Simulation summary

At the HSE06 level, monoclinic PbSnRh10 [C2/m, No. 12] (-1% uniaxial strain along [100]) shows a volume of 14.6 Å³ per atom. At the r²SCAN level, rhombohedral MoTa3O6 [R3, No. 146] (on the lattice of V3MoO6) shows a mean distance to the nearest neighbour of 1.977 Å and a mean distance from the Ta site to its 6 nearest neighbours of 2.048 Å. At the SevenNet-0+D3(BJ) (machine-learned potential) level, monoclinic Ga3In3SSe5 [Cm, No. 8] shows a volume of 26.8 Å³ per atom. At the HSE06 level, tetragonal Ga2CuLiSe4 [I-42m, No. 121] (+0.5% uniaxial strain along [100]) shows a theoretical band gap of 1.58 eV. According to PET-MAD-S 1.6 (machine-learned potential), monoclinic Sn2Zn2As3Sb [C2, No. 5] (-1.6% biaxial strain in the (001) plane) has a lowest optical phonon at the zone centre (negative if imaginary) of 64.17 cm⁻¹. According to HISS, orthorhombic Al2NiLa [Cmcm, No. 63] has a density of states within about 0.2 eV of the Fermi level of 0.389 states/eV per atom. At the PBEsol level, tetragonal ScBa2O3Cl [P4/nmm, No. 129] (remark: without LO-TO splitting) shows a top optical phonon of 613 cm⁻¹. According to PBEsol, tetragonal ZnMg3O4 [P4/nmm, No. 129] has a volume of 9.4 Å³ per atom. According to HSE06, Rb3KH4 [Cmmm] has a bulk modulus of 12 GPa. At the HSE06 level, VZn3 [P63/mmc] shows a density of states within about 0.2 eV of the Fermi level of 0.224 states/eV per atom and a largest spin moment on one atom of 1.558 μB. According to PBEsol, monoclinic La2Ba2O2SeS2 [C2/m, No. 12] has a mean electronic relative permittivity of 5.313 and a long-wavelength refractive index (mean over directions) of 2.305. At the LDA level, trigonal VHfBr6 [P-31m, No. 162] (remark: doubtful: it includes the strain energy of another functional's geometry) shows an energy of formation of -1.47 eV per atom. At the evGW0@r2SCAN level, tetragonal Cs2SbOF5 [I4mm, No. 107] (on the lattice of Cs2BiOF5) shows a theoretical band gap of 7.25 eV. According to HSE06, Cd2La2Sb2N [I4/mmm] has a density of states within about 0.2 eV of the Fermi level of 0.331 states/eV per atom, a shear modulus (Hill average) of 31.30 GPa, a Young's modulus (Hill average) of 79.64 GPa, an elastic constant C11 of 92.19 GPa, an elastic constant C12 of 49.77 GPa and an elastic constant C13 of 29.78 GPa. At the PET-MAD-S 1.6 (machine-learned potential) level, rhombohedral AuBa2N [R3m, No. 160] shows an elastic constant C11 of 39.20 GPa, an elastic constant C12 of 43.59 GPa, an elastic constant C13 of 29.41 GPa, an elastic constant C33 of 76.94 GPa and an elastic constant C44 of 16.42 GPa. According to HSE06, hexagonal Rh3W [P6_3/mmc, No. 194] has a theoretical band gap of 0.00 eV. As measured, GaP (F-43m) has an electron mobility of 150 cm²/(V s) (298 K) and a hole mobility of 135 cm²/(V s) (295 K, Hall mobility). As measured, GaP (sphalerite, F-43m) has a hole mobility of 150 cm²/(V s) (293 K). As measured, GaP (zincblende, F-43m) has an electron mobility of 150 cm²/(V s) (300 K) and an electron mobility of 200 cm²/(V s) (300 K, donor density about 1e15 cm-3). At the PBEsol on HSE06 bands + SOC level, tetragonal gallium monophosphide (GaP) [P4_2/mnm, No. 136] shows an electron mobility at 300 K (mean over directions) of 831.0 cm²/(V s), an electron mobility at 300 K (in the basal plane) of 917.9 cm²/(V s), an electron mobility at 300 K (along c) of 657.4 cm²/(V s), a hole mobility at 300 K (mean over directions) of 179.3 cm²/(V s) and a hole mobility at 300 K (in the basal plane) of 205.0 cm²/(V s). According to r2SCAN+rVV10, SrCa2N2 [P-3m1] has a mean electron mass of 0.27 electron masses. According to OFR2, Mg2Sc2Cu [I4/mmm] (-1.5% uniaxial strain along [100], other dimensions held) has a density of states within about 0.2 eV of the Fermi level of 0.720 states/eV per atom. According to HSE06, HgMg3Te4 [Amm2] (-2% uniaxial strain along [001]) has a theoretical smallest direct gap of 1.718 eV. According to r²SCAN, tetragonal Al6TiLu [P4/mmm, No. 123] has a theoretical band gap of 0.00 eV. According to PET-OMAD-S (machine-learned potential), tetragonal B2PAs [I-42d, No. 122] has a volume of 12.5 Å³ per atom. At the MGGAC level, VMoNbS6 [Cm] (+2% biaxial strain in the (001) plane) shows a theoretical band gap of 0.00 eV. At the r²SCAN level, rhombohedral CaBa4Te5 [R-3m, No. 166] shows a lowest optical phonon at the zone centre (negative if imaginary) of 35.21 cm⁻¹, a mean lattice thermal conductivity at 300 K of 3.283 W/(m K), a lattice thermal conductivity across the c axis at 300 K of 3.279 W/(m K), a lattice thermal conductivity along the c axis at 300 K of 3.290 W/(m K) and a mean lattice thermal conductivity at 300 K with a single isotope of each element of 3.341 W/(m K).